Computed values

monoclinic strontium cadmium hydride SrCd2H6 (C2/m) by PBEsol → reciprocal of the direction-averaged inverse hole effective mass 0.407 m_0
triclinic titanium silver fluoride TiAgF6 (P-1) by PBEsol (remark: doubtful: the gap is so narrow that the bands may be inverted) → reciprocal of the direction-averaged inverse hole effective mass 1.836 m_0
triclinic C4H6N4O3S2 (P-1), -0.5% equibiaxial strain in (100) by LDA (remark: doubtful) → reciprocal of the direction-averaged inverse hole effective mass 5.601 m_0
trigonal AlSiO3 (P-31m), +2% axial strain along [1-100] at fixed cross-section by TASK → reciprocal of the direction-averaged inverse hole effective mass 0.882 m_0
trigonal Pb3F4Br2 (P-3m1) by mTASK → reciprocal of the direction-averaged inverse hole effective mass 7.676 m_0
monoclinic C7H4NiO2S7 (C2/c), pressurized to 4 GPa by r2SCAN → reciprocal of the direction-averaged inverse hole effective mass 2.926 m_0
chalcopyrite CuGaTe2 (I-42d) by GLLB-SC → reciprocal of the direction-averaged inverse hole effective mass 0.166 m_0 [experimental value: CuGaTe2 (I-42d): hole mass 0.65 m_e (powder, doped, 300 K, density-of-states mass from measured Seebeck and Hall data)]
rhombohedral Ag3AsO3 (R3c), +1.5% equibiaxial strain in (0001) by AM05 → reciprocal of the direction-averaged inverse hole effective mass 1.066 m_0
trigonal InAlPAs (P3m1) by SCAN → reciprocal of the direction-averaged inverse hole effective mass 0.220 m_0
LiNbO3-type MgTiO3 (R3c), +0.75% axial strain in the [1-100] direction by PBEsol → reciprocal of the direction-averaged inverse hole effective mass 1.901 m_0, strain energy 0.425 meV per atom, tension-positive uniaxial stress 1.781 GPa
monoclinic calcium titanium tin oxide Ca2Ti2SnO8 (C2/m), +3% axial strain along [001] at fixed cross-section by r2SCAN (remark: doubtful) → reciprocal of the direction-averaged inverse hole effective mass 2.633 m_0
B5P3As2 (C2) by r2SCAN → reciprocal of the direction-averaged inverse hole effective mass 0.254 m_0